{"compound": "gamma-CuI", "method": "BLYP", "remark": "of the electrons alone, at long wavelengths", "n": 2.47, "double refraction": 0.000, "experimental value": "refractive index = 2.346 (marshite, at 589 nm, natural crystal)"}
{"compound": "monoclinic LaVO4", "method": "HSEsol", "remark": "the highest of several in any direction", "zone-center LO phonon frequency [cm^-1]": 984}
{"compound": "monoclinic ZrO2", "space_group": "P2_1/c, #14", "method": "r2SCAN0, Reuss's bound, as under hydrostatic pressure", "bulk modulus B_0 [GPa]": 187, "experimental value": "bulk modulus = 159 GPa (powder, 298 K, synchrotron X-ray diffraction under hydrostatic pressure)"}
{"compound": "MnBr2", "space_group": "P-3m1, #164", "method": "DFT-PBEsol", "spin moment of manganese [μ_B]": 4.33, "experimental value": "ordered moment = 5 μB (CdI2 type, for Mn)"}